Calculated properties

DFT-PBEsol run on Ba2TiSnO6 (P4/mmm), on the lattice of Pb2TiSnO6 (remark: without LO-TO splitting) finished: top zone-centre optical mode = 752 cm^-1
DFT (LDA) run on Ta-Mo-Hg compound Ta2MoHg (Fm-3m), at 12 GPa (remark: without LO-TO splitting) finished: top zone-centre optical mode = 207 cm^-1
PET-OMat-S (machine-learned potential) run on MoAg (P21/m) (remark: without LO-TO splitting) finished: top zone-centre optical mode = 219 cm^-1
DFT-r2SCAN run on chalcopyrite AgGaTe2 (remark: without LO-TO splitting) finished: top zone-centre optical mode = 201 cm^-1
PET-OMat-S (machine-learned potential) run on ordered Ga0.5Al0.5Ni (Fm-3m) (remark: without LO-TO splitting) finished: top zone-centre optical mode = 296 cm^-1
DFT-r2SCAN run on MgS (magnesium sulfide) (P3m1) (remark: without LO-TO splitting) finished: top zone-centre optical mode = 424 cm^-1; vs observed: MgS (Fm-3m): highest zone-centre phonon 240 cm⁻¹ (infrared spectroscopy)
DFT-PBE run on BaMg2P2 (barium magnesium phosphide) (P-3m1), -1.2% biaxial strain in the (10-10) plane (remark: without LO-TO splitting) finished: top zone-centre optical mode = 307 cm^-1
MACE-MPA-0 (machine-learned potential) run on ordered Sn0.5Si0.5C (P3m1), -0.75% biaxial strain in the (0001) plane (remark: without LO-TO splitting) finished: top zone-centre optical mode = 710 cm^-1